crystal & space group & case & theory & result & expt. \\
\hline
PbS$_{2}$ (lead sulfide) & I4/mcm & uniaxially strained by +3.6% along [100] & HSE06 & computed minimum direct energy gap 1.400 eV; strain energy 3.474 meV per atom; applied uniaxial stress (σ > 0 for tension) 1.310 GPa & - \\
SrSc2Te4 & P2/m & - & SevenNet-0 (machine-learned potential) & Debye temperature from elastic constants 177.7 K & - \\
CaFeO3 & Pm-3m & on the lattice of BaFeO3 & rVV10+U & lowest zone-center optical phonon frequency (negative if imaginary) -120.6 cm-1 & - \\
In2S2Te & I41md & - & r2SCAN & orientationally averaged effective hole mass (harmonic average) 2.206 m_0; maximum zone-centre phonon frequency ω$_{max}$ of the modelled cell 343.1 cm-1 & - \\
GaAl$_{2}$N$_{3}$ (gallium aluminum nitride) & Imm2 & constrained to the ScAl$_{2}$N$_{3}$ lattice & SCAN+rVV10 & computed minimum direct energy gap 3.091 eV & GaAl2N3 (alloy, P63mc): band gap 4.87 eV (film, optical transmittance and reflectance) \\
ZrHf$_{2}$S$_{2}$Se$_{4}$ & C2 & - & r2SCAN+rVV10 & formation energy from the elements -1.66 eV/atom & - \\
HfNbMo$_{2}$N$_{4}$ (hafnium niobium molybdenum nitride) & P2/m & constrained to the HfZrMo$_{2}$N$_{4}$ lattice & PBEsol & near-Fermi-level density of states (DOS, window half-width ≈ 0.2 eV) 0.430 states/eV per atom & - \\
Mg$_{4}$Zn$_{2}$S$_{4}$TeSe & Cm & shear strain of +4.5% between the [001] and [010] directions & r2SCAN & lowest zone-center optical phonon frequency (negative if imaginary) 62.92 cm-1 & - \\